Simulation summary

[EAM (force field)] Ag5Cu3 (Amm2, No. 38): cell volume per atom = 15.5 Å3/atom
[rVV10] SbBSe (R-3m): cell volume per atom = 19.8 Å3/atom
[vdW-DF-C09] FeI3 (P63/mcm, No. 193), lattice parameters set to RuI3 values (remark: doubtful): N(E) within ~0.2 eV of E_F = 1.596 states/eV per atom
[SevenNet-0 (machine-learned potential)] CaPdO3 (P63/mmc) (remark: without LO-TO splitting): highest-frequency Γ mode without LO–TO splitting = 651 cm-1
[revTPSS] NaLiBeGeSe4 (I-4, No. 82), -1% axial strain in the [001] direction: m_e* = 0.68 m_0
[PBEsol] Na4Al4As3P (P1, No. 1): m_e* = 0.32 m_0
[HSE06] CuInBr4 (I-4, No. 82) (remark: doubtful: two programs disagree under PBEsol): cell volume per atom = 35.1 Å3/atom
[HSE06] LiBa4Nb3O12 (Im-3m, No. 229): mass per unit volume = 6.191 g/cm3, ⟨d_NN⟩ = 2.156 Å, lattice constant a = 8.198 Å, avg. NN distance at the Nb site (6 neighbors) = 1.997 Å
[PET-MAD-S 1.6 (machine-learned potential)] Zr4Pt2NiPd (Pm, No. 6), biaxial ε_∥ = -0.8%, (001) plane: cell volume per atom = 18.5 Å3/atom
[HSE06] Ag2Sn5 (C2/m, No. 12): calculated energy gap = 0.00 eV
[MACE-MPA-0 (machine-learned potential)] MnNiPt6 (I4/mmm): formation enthalpy = -0.19 eV/atom
[mBEEF] Sn3S2Se4 (P3m1, No. 156): m_e* = 0.42 m_0
[rev-vdW-DF2] NaTaI6 (C2/m): formation enthalpy = -0.93 eV/atom
[rigid-ion Morse (force field)] SrCu2O2 (I41/amd, No. 141) (remark: doubtful: it relaxed to a cell whose proportions differ from the given one's by over 8%): cell volume per atom = 13.7 Å3/atom
[mBEEF] Co3AgCu4 (P2/m, No. 10): N(E) within ~0.2 eV of E_F = 0.497 states/eV per atom, DOS spin polarization near E_F = -45.12 %, maximum atom-resolved spin moment = 1.890 μ_B
[WC] InRuNi2C (P4/mmm, No. 123) (remark: doubtful: it includes the strain energy of another functional's geometry): formation enthalpy = -0.05 eV/atom
[MS0] Ni3In2 (P-3m1, No. 164): N(E) within ~0.2 eV of E_F = 0.771 states/eV per atom
[rVV10] C10H3Br2Cl2IN2 (P1, No. 1): cell volume per atom = 16.3 Å3/atom [measured: volume = 16.71 Å³/atom (110 K, diffraction)]
[PBE0] HfOI2 (R3m), at 0.5 GPa: calculated smallest valence-to-conduction band gap at the same k-point = 2.507 eV, median of the optical transition energies = 6.791 eV
[HSE06+D3] CS2 (Pa-3), +0.8% biaxial strain in the (001) plane: cell volume per atom = 30.9 Å3/atom
[WC] TaPt3 (Pm-3m, No. 221), biaxial ε_∥ = +1%, (110) plane: N(E) within ~0.2 eV of E_F = 1.273 states/eV per atom, average electron speed at the Fermi level = 2.523 10⁵ m/s, E_strained − E_unstrained = 3.582 meV per atom, mean in-plane stress σ_∥ (positive = tensile) = 3.789 GPa
[rVV10] BiAsS3 (R3m, No. 160) (remark: doubtful: two programs disagree under rVV10): directionally averaged hole effective mass (harmonic mean) = 1.333 m_0
[SevenNet-0 (machine-learned potential)] BaCaMg4As4 (Cmmm, No. 65): formation enthalpy = -0.88 eV/atom
[mBJ] BaSiAs2O8 (C2/m, No. 12): calculated energy gap = 5.89 eV
[r2SCAN] MgY2O4 (Cmce, No. 64): cell volume per atom = 12.2 Å3/atom
[BEEF-vdW] Ba2WAgO6 (C2/m, No. 12) (remark: doubtful: it includes the strain energy of another functional's geometry): formation enthalpy = -2.20 eV/atom
[PBEsol] Al6N4PAs (P3m1, No. 156), lattice parameters set to Ga6N4PAs values: second-order elastic constant C33 = 194.5 GPa, second-order elastic constant C44 = 48.25 GPa, ν_H = 0.276, aggregate compressional wave velocity V_P = 7.441 km s⁻¹, v_t (polycrystal) = 4.142 km s⁻¹, θ_D from elastic constants = 565.9 K
[PBEsol] full-Heusler FeCo2Ge: cell volume per atom = 11.3 Å3/atom
[vdW-DF2] Sc3In2Al2N7 (R3m, No. 160) (remark: doubtful: it includes the strain energy of another functional's geometry): formation enthalpy = -0.96 eV/atom
[SOGGA11] Ir2Co8Ni (C2/m, No. 12): N(E) within ~0.4 eV of E_F = 1.492 states/eV per atom, DOS spin polarization near E_F = -30.34 %, maximum atom-resolved spin moment = 1.617 μ_B
[LDA (VWN)] ZrCoGa5 (P4/mmm, No. 123), lattice parameters set to LuCoGa5 values: N(E) within ~0.2 eV of E_F = 0.401 states/eV per atom
[PBEsol] Y2MnS4 (Fd-3m, No. 227): directionally averaged hole effective mass (harmonic mean) = 0.416 m_0, VRH shear modulus G = 24.33 GPa, Young's modulus (Voigt–Reuss–Hill average) = 65.26 GPa, second-order elastic constant C11 = 94.01 GPa, second-order elastic constant C12 = 55.79 GPa, second-order elastic constant C44 = 28.60 GPa